Simulation summary

When rhombohedral ordered W$_{0.75}$Mo$_{0.25}$ in R-3m, No. 166 (+2% equibiaxial strain in (0001)) is calculated with MACE-MPA-0 (machine-learned potential), the volume is 16.3 Å³ per atom.
When rhombohedral CNNbTa in R3m, No. 160 (+2% biaxial strain parallel to (10-10), zero out-of-plane strain) is calculated with PBEsol, the mean distance to the nearest neighbour is 2.192 Å, the shortest distance from Nb to its first shell of neighbours is 2.180 Å and the longest distance from Nb to its first shell of neighbours is 2.352 Å.
We ran PBEsol on orthorhombic MoSi$_6$W$_2$ in C222, No. 21 and found that its volume is 13.3 Å³ per atom.
We ran PBE on tetragonal ordered W$_{0.75}$Mo$_{0.25}$O$_3$ in P4, No. 75 (remark: doubtful) and found that its hole mass (harmonic mean over directions) is 5.990 m_e.
When Al2PAs in R3m (+3% uniaxial strain along [0001]) is calculated with GW (G₀W₀@PBE), the computed band gap is 1.92 eV.
When Ca2ScNbO6 in P4/mmm is calculated with HSE06, the computed band gap is 2.66 eV.
Measurements on Li2Ga (Cmcm) find a formation enthalpy of -73.8 kJ/mol, or -0.255 eV per atom (by direct reaction calorimetry). We ran PBE on Li2Ga in P-62m (remark: doubtful: it includes the strain energy of another functional's geometry) and found that its energy of formation is -0.23 eV per atom.
We ran PET-MAD-S 1.6 (machine-learned potential) on Ge2BiSbTe5 in R3m (remark: doubtful: it includes the strain energy of another functional's geometry) and found that its energy of formation is -0.12 eV per atom.
We ran WC on B2 AlCo and found that its density of states within about 0.2 eV of the Fermi level is 0.446 states/eV per atom and its mean Fermi velocity is 3.090 10⁵ m/s.
We ran rev-vdW-DF2 on alpha-Hg$_2$MoO$_4$ (uniaxially strained by +0.8% along [001]) and found that its volume is 16.6 Å³ per atom.
When monoclinic ordered Sn$_{0.5}$Si$_{0.5}$O$_2$ in Pc, No. 7 (+4.5% biaxial strain parallel to (001), zero out-of-plane strain) is calculated with PBEsol, the mean electron mass is 0.62 electron masses.
When tetragonal ordered In$_{0.5}$Ga$_{0.5}$As in P-4m2, No. 115 (at the lattice parameters of InGaSb$_2$) is calculated with r²SCAN, the bulk modulus is 17 GPa.
We ran PBE on CsCl-type CsH in Pm-3m, No. 221 and found that its static permittivity is 18.0.
We ran PBEsol on ZrAs in Fm-3m and found that its elastic constant C44 is 36.34 GPa, its Poisson's ratio (Hill average) is 0.279, its longitudinal speed of sound in a polycrystal is 5.600 km/s, its transverse speed of sound in a polycrystal is 3.099 km/s and its elastic Debye temperature is 380.5 K.
When tetragonal Al$_3$As$_2$N in I-4m2, No. 119 is calculated with PBE, the volume is 18.2 Å³ per atom.
When monoclinic Ge$_3$Si$_5$Ta$_2$W$_2$ in Pm, No. 6 (uniaxially strained by +3.6% along [001]) is calculated with PET-OMAD-S (machine-learned potential), the energy relative to the unstrained cell is 19.04 meV/atom and the uniaxial stress, positive in tension is 11.15 GPa.